Computed values

At the HISS level, lead dioxide in Pnnm, no. 58 shows an atomic volume of 13.4 A^3/atom. Measurements on PbO2 (P42/mnm) find a volume of 13.88 Å³/atom (diffraction). According to r2SCAN+D4, CsCl-type KH in Pm-3m (+2.4% biaxial strain in the (001) plane) has an atomic volume of 19.7 A^3/atom. In experiments on unstrained KH (Fm-3m), the volume is 23.15 Å³/atom (diffraction). According to SOGGA11, cubic spinel cadmium indate (under biaxial strain of -2.4% in the (111) plane) has an atomic volume of 14.3 A^3/atom. Measurements on unstrained CdIn2O4 (Fd-3m) find a volume of 13.75 Å³/atom (diffraction). According to DFT (PBEsol), Ni1 Pd5 Ti2 in I4/mmm, no. 139 has an atomic volume of 14.0 A^3/atom.